{"compound": "SnSi3", "space_group": "P-4m2", "system": "+2% biaxial strain in the (110) plane", "method": "GGA-PBE", "remark": "doubtful: the gap is so narrow that the bands may be crossed or inverted", "calculated energy band gap [eV]": 0.08}
{"compound": "CO2", "space_group": "P6_222", "method": "HSE06 hybrid DFT", "calculated energy band gap [eV]": 8.56}
{"compound": "ThMn12-type Be12Ti", "method": "GGA-PBEsol", "calculated energy band gap [eV]": 0.00}
{"compound": "RbNbO3", "space_group": "Amm2", "system": "fixed KNbO3 cell", "method": "DFT-LDA", "calculated energy band gap [eV]": 1.59}
{"compound": "InGa2AlP4", "space_group": "Pm", "method": "HSE06@PBE", "calculated energy band gap [eV]": 1.97}
{"compound": "ScAlB2N4", "space_group": "Pm", "system": "-3% strain applied along the [001] axis", "method": "GW (G₀W₀@PBE)", "calculated energy band gap [eV]": 3.25}
{"compound": "Al2AsSb", "space_group": "R3m", "method": "HSE06@PBE", "calculated energy band gap [eV]": 1.08}
{"compound": "Sn3Ge3N8", "space_group": "R-3m", "method": "HSE06 hybrid DFT", "calculated energy band gap [eV]": 1.40}
{"compound": "MgGeN2", "space_group": "P3m1", "method": "DFT-LDA", "calculated energy band gap [eV]": 0.38, "experiment": "MgGeN2 (Pna21): band gap 4.28 eV (film, optical transmittance)"}
{"compound": "W3ReS4Te4", "space_group": "Pm", "method": "DFT-LDA", "calculated energy band gap [eV]": 0.00}
{"compound": "Nb3Sn", "space_group": "Pm-3m", "system": "under 6 GPa", "method": "DFT-LDA", "calculated energy band gap [eV]": 0.00, "experiment": "Nb3Sn (A15, Pm-3n) at ambient pressure: band gap 0 eV (a metal, no gap)"}
{"compound": "In2AlN3", "space_group": "P-3m1", "system": "under uniaxial strain of +2.4% in the [11-20] direction, other dimensions fixed", "method": "GGA-PBEsol", "calculated energy band gap [eV]": 0.74}
{"compound": "Ga3N2As", "space_group": "P3m1", "method": "GGA-PBE", "calculated energy band gap [eV]": 0.00}
{"compound": "Ta2GaAl", "space_group": "Pmmm", "system": "under biaxial strain of -2.25% in the (001) plane, other dimensions fixed", "method": "GGA-PBEsol", "calculated energy band gap [eV]": 0.00}
{"compound": "BN", "space_group": "Fmm2", "system": "ε_biax = -3.6% in the (010) plane", "method": "HSE06@PBE", "calculated energy band gap [eV]": 4.81, "experiment": "unstrained BN (hexagonal, P63/mmc): band gap 5.8 eV (298 K)"}
{"compound": "wurtzite GaN", "space_group": "P63mc", "method": "GW (G₀W₀@PBE)", "calculated energy band gap [eV]": 2.62, "experiment": "band gap 3.4 eV (2H)"}